Simulation summary

1. gas-phase dissociation SiMe3(O2CH)⁺ → SiMe3⁺ + O2CH: ωB97M-V//ωB97X-D3(BJ) (remark: not checked against measurements) D(0 K) 2.22 eV
2. wurtzite Ga₀.₇₅Sc₀.₂₅N doped with 2.08% Lu on the cation sites, stress-free, one quasi-random Ga35Sc12LuN48 cell: DFT-r2SCAN (remark: not checked against measurements) a lattice parameter 3.284 angstrom, lattice constant c 5.214 angstrom
3. β-Si3N4 (P63/m), averaged over directions: PBEsol (partly with r²SCAN force constants) + Boltzmann transport (3- and 4-phonon scattering) (remark: the same calculation in r2SCAN missed its lab check; this method makes the pure crystal's conductivity far too high) lattice thermal conductivity κ_pure at 300 K (no phonon-isotope scattering) 170 W m⁻¹ K⁻¹
4. the gas-phase dissociative electron attachment e⁻ + CF3CO → CF3⁻ + CO, parent molecule: trifluoroacetyl radical: ωB97M-V//ωB97X-D3(BJ) (remark: not checked against measurements) reaction threshold energy from thermochemistry at 0 K -1.56 eV
5. amorphous oxide with a metal composition of In:Ga:Zn = 3:1:2, O atom (bonded to 1 In, 1 Ga and 1 Zn; 2.73 Å from the defect) at interstitial H (charge -1; as H on metal; nearest metals Zn at 1.6 Å, In at 2.1 Å, Zn at 2.6 Å, Zn at 2.7 Å and Zn at 3.1 Å): DFT-r2SCAN (remark: not checked against measurements; a learned potential made the glass; usually not the lowest form at this charge; without the cell's charged background, about 0.2 eV higher per unit of positive charge; with the core hole its sign may differ) O 1s XPS binding energy shift (initial-state approximation) referenced to the mean of all O sites in the defect-free film -0.39 eV, initial-state O 1s core-level binding energy shift relative to the same atom in the defect-free structure 0.09 eV
6. the gas-phase reaction IrHCl2 → IrCl + HCl: r²SCAN-D4//PBE0-D3(BJ) (remark: not checked against measurements; the saddle lies below the separated products) single-step enthalpy barrier at 298 K 162.5 kJ mol⁻¹
7. Li–Sc pair (neutral atoms, isolated), lowest electronic state found: scalar-relativistic r²SCAN E(next) − E(lowest) for the electron configurations found at R = 0.1 Å 0.38 eV, E(next) − E(lowest) for the electron configurations found at R = 0.125 Å 0.58 eV, E(next) − E(lowest) for the electron configurations found at R = 0.15 Å 0.52 eV, E(next) − E(lowest) for the electron configurations found at R = 0.2 Å 0.59 eV, E(next) − E(lowest) for the electron configurations found at R = 0.45 Å 0.96 eV, E(next) − E(lowest) for the electron configurations found at R = 0.5 Å 0.41 eV
8. vacant O site in amorphous In–Ga–Zn oxide (In:Ga:Zn = 2:1:1), 171-atom sample no. 1: DD-PBE0 (remark: a learned potential made the glass; not checked against measurements; corrected for the glass's own relaxation) +2/0 transition level depth below the conduction band edge, from the global-minimum site of each charge state 0.15 eV
9. TiO₂:Be (anatase, 1 Be_Ti and 1 Be_int in 16 formula units), lowest arrangement found, stress-free, space group P1: r²SCAN+rVV10 (remark: not checked against measurements) lattice constant along the shortest axis 3.772 angstrom, second-longest lattice constant 3.779 angstrom, maximum lattice parameter 9.526 angstrom, formula-unit volume 33.94 Å³, greatest distance of any atom from its ideal site 0.81 angstrom
10. wurtzite GaN with Be on 6.25% of the cation sites and compensating vacancies on 2.08% of the N sites, stress-free, one quasi-random Ga45Be3N47 cell, uniform polarization reversal through the layered hexagonal structure: DFT-PBEsol (remark: not checked against measurements) polarisation switching barrier 425.7 meV per formula unit, energy of the switched state relative to the initial state, with the dopant sites unchanged 17.6 meV per formula unit, spontaneous polarisation along c, taken as half the switched charge 132.8 μC cm⁻²
11. InGaZnO₄ quenched into the amorphous state at 3 K ps⁻¹, Ga atom (bonded to 4 O; 3.02 Å from the defect) at interstitial H (charge -1; as H on metal; nearest metals Zn at 1.7 Å, Ga at 1.8 Å, Ga at 3.0 Å, Zn at 3.3 Å and Ga at 3.3 Å): LAK on r²SCAN geometries (remark: such values missed their lab check; a learned potential made the glass; usually not the lowest form at this charge; includes a lasting rearrangement of the glass) ⁷¹Ga NMR quadrupolar coupling parameter C_Q 19.5 MHz
12. cubic iridium (Ir) (Fm3̄m), freestanding (111) thin film (t = 0.22 nm), 1 atomic layer: PBEsol on rescaled r²SCAN geometries (remark: not checked against measurements; the relaxation wasn't fully converged) E − E_bulk per atom at 0 K 2.308 eV atom⁻¹, effective surface energy γ_eff at 0 K (excess energy per nominal area) 2.91 J/m2
13. dissociation step *CH₂CH → *CH₂ + *CH on the (321) facet of Mo: RPBE//rev-vdW-DF2 (remark: not checked against measurements) reaction energy with each species adsorbed separately -0.20 eV
14. gas-phase reaction MoOCl4 + HF → MoOFCl3 + HCl: transition-state theory on CCSD(T)//PBE0-D3(BJ) (remark: not checked against measurements; the barrier from the reactants' complex may be much higher) base-10 logarithm of the per-molecule reaction rate in s⁻¹ at 200 °C and p(co-reactant) = 100 Pa -0.6, base-10 logarithm of the per-molecule reaction rate in s⁻¹ at 300 °C and p(co-reactant) = 100 Pa 0.0, base-10 logarithm of the per-molecule reaction rate in s⁻¹ at 400 °C and p(co-reactant) = 100 Pa 0.5
15. borophosphosilicate glass with three B and two P to 14 Si (modelled as Si28B6P4O75), one N2 molecule: PBE0-D3(BJ) on r²SCAN+rVV10 geometries (remark: not checked against measurements; the glass is a bond-switching model) energy barrier for permeation from the gas phase to the highest saddle point on the most favourable path through the glass, median across 5 simulation cells 0.97 eV, energy barrier for diffusion along the easiest path through the glass (highest point minus lowest-energy site, median of 5 supercells) 1.18 eV
16. gas-phase reaction Ir(acac)3 + H2O → Ir(OH)(acac)2 + Hacac, acac: acetylacetonato: ωB97M(2)//PBE0-D3(BJ) (remark: not checked against measurements) enthalpy of reaction at 298 K 181.4 kJ mol⁻¹
17. amorphous-phase HfF₄, reaction HfH* + F* + H2(g) → HfH2* + HF(g) at a top Hf atom (originally bonded to 6 F), 1.39 nm² cell: RPBE//r²SCAN+rVV10 (remark: not checked against measurements; one site of one small amorphous model) ΔE of ligand uptake 1.26 eV
18. HfO₂ with the tetragonal P42/nmc structure, clamped to the polar phase's (001) plane at +1% biaxial strain, in its own lowest orientation: r²SCAN+rVV10 mean Bader charge on Hf atoms 2.74 e, mean Bader charge on O atoms -1.37 e
19. rock-salt magnesium oxide, nickel interstitial, neutral: r²SCAN + T-matrix and Boltzmann transport (remark: this method missed its lab check; rough, as an atom is too loosely held to be harmonic) defect density required to reduce the lattice thermal conductivity by 10% at 300 K 1.2e+19 cm⁻³, defect density required to reduce the lattice thermal conductivity by 50% at 300 K 1.5e+20 cm⁻³
20. cubic triniobium aluminide (Nb₃Al) (Pm3̄n), nitrogen interstitial: PBEsol + defect scattering theory (remark: not checked against measurements; the lattice has imaginary phonons in one or more functionals; may not be converged with the cell's size; may depend on the cell's size) residual resistivity per atomic percent in the dilute limit 53.4 μΩ cm per at.%
21. orthorhombic Na₃Cu₄S₄ (Pbam), axes c < a < b: DFT-r2SCAN unit-cell parameter a 7.226 angstrom, length of lattice vector b 14.424 angstrom, lattice parameter c 3.708 angstrom; vs lab value: a = 7.163, b = 14.624, c = 3.771 Å (diffraction, on the paper's own axes)
22. P-covered θ-CuAl₂(001) surface with Al termination (atomic P adlayer), 1.46 nm² cell: optB88-vdW//rev-vdW-DF2 (remark: not checked against measurements; the surface itself rearranges; may be far too high, as forms that rebuild the surface were set aside) average formation energy per adsorbate with respect to PH₃ and H₂ gases, 10.9 adsorbates/nm² -0.66 eV, average formation energy per adsorbate with respect to PH₃ and H₂ gases, 13.7 adsorbates/nm² -0.44 eV
23. amorphous In-Zn oxide (In:Zn = 1:1), O atom (bonded to 2 In and 1 Zn at 1.89 to 2.14 Å), defect-free, quenched sample 2: HSE06 on r²SCAN geometries (remark: such values missed their lab check; a learned potential made the glass) ¹⁷O C_Q 6.56 MHz
24. α-germanium selenide, ruthenium interstitial: r²SCAN+rVV10 with HSE06 band edges (remark: a lower state may be missing; a further charge may be stable) most positive stable charge 2 e, q_min (lowest stable charge state) -2 e